First-principles data

Crystal; Symmetry; System; Theory; Result; measured
RbKGe2Cl6; Pm; -; r2SCAN+rVV10; net magnetization 0.0 μ_B/atom; -
Ba₂HfMoO₆; #123; -; r2SCAN+U; "shear modulus 102 GPa; Young's modulus 256 GPa"; -
CaBe₂N₂; #140; -; r2SCAN+rVV10; "shear modulus 73 GPa; Young's modulus 183 GPa"; -
ScZr₂Br₂Cl₅; #5; -; HSE06; computed direct gap E_g^dir 0.44 eV; -
Fe₂Co₂Ir₃Pd; #160; -; r²SCAN; formation energy from the elements 0.0 eV/atom; -
Lu₅Tl₃; #193; -; r²SCAN; net magnetization 0.0 μ_B/atom; -
SC16 copper(I) chloride; -; -; r²SCAN; atomic volume 17 A^3/atom; CuCl (P63mc): volume 21.25 Å³/atom (diffraction)
Cs₂NaInH₆; #225; -; r2SCANh; atomic volume 17 A^3/atom; -
ZnCo(SeO3)2; C2; species: H2O; r2SCAN+U; "energy released on H₂O uptake 0.65 eV per molecule; H₂O mass uptake (step 1) 9.5 %"; -
Na₃LaSb₂; #11; -; HSE06; computed direct gap E_g^dir 1.50 eV; -
NbCrCo₂Sb₂; #122; -; PBE; "maximum atomic magnetic moment μ_max 3.02 Bohr magnetons; μ_0M_s 0.34 T; magnitude of the spin polarization at the Fermi level 100 %; energy advantage of parallel spin alignment over the best alternative arrangement 74.5 meV per magnetic atom"; -
uranium dodecaboride; #225; -; PBE; "ρ 5.91 g cm⁻³; energy relative to the most stable decomposition products -77 meV/atom; cohesive energy 6.52 eV/atom; Fermi-level density of states 0.37 per eV per atom"; density 5.87 g/cm³ (X-ray density)
beryllium carbonate; #152; -; PBE0; computed energy band gap 8.9 eV; -
iron(II) oxide; #40; -; r2SCAN+U; atomic volume 12 A^3/atom; FeO (R-3m): volume 10.05 Å³/atom (10 K, diffraction)
Mg₂FeRuO₆; #155; -; r2SCAN+U; net magnetization 0.0 μ_B/atom; -
Tl₂MnCl₆; #225; -; PBE; "maximum atomic magnetic moment μ_max 2.72 Bohr magnetons; μ_0M_s 0.00 T; energy advantage of parallel spin alignment over the best alternative arrangement -5 meV per magnetic atom"; -
BiRhTe; #198; -; r2SCAN+rVV10; "ρ 10.45 g cm⁻³; energy relative to the most stable decomposition products -81 meV/atom; cohesive energy 4.06 eV/atom"; BiRhTe (pyrite type): density 10.61 g/cm³ (298 K, X-ray density)
A15 V₃Ir; -; -; r²SCAN; computed energy band gap 0.0 eV; band gap 0 eV (A15, a metal, no gap)
cobalt phosphosulfide; #14; ISPIN = 1; r²SCAN; "ρ 5.02 g cm⁻³; cohesive energy 4.30 eV/atom"; CoPS (pyrite-type derivative, tetragonal): density 5.08 g/cm³ (298 K, X-ray density)
NaSrYI₆; #163; -; PBE; "ρ 3.94 g cm⁻³; energy relative to the most stable decomposition products 20 meV/atom; cohesive energy 3.12 eV/atom"; -
NaHfI₅; #52; -; r²SCAN; "ρ 4.87 g cm⁻³; energy relative to the most stable decomposition products 28 meV/atom; cohesive energy 3.11 eV/atom"; -
BaMnFeOSe₂; #11; -; HSE06; computed energy band gap 3.0 eV; -
NaYCl₄; #10; -; HSE06; computed direct gap E_g^dir 5.50 eV; -
Cu3ScS3; R-3; -; DD-r2SCANH with spin-orbit coupling; computed energy band gap 1.9 eV; Cu3ScS3 (trigonal, P-3): band gap 1.86 eV (thermal gap from conductivity)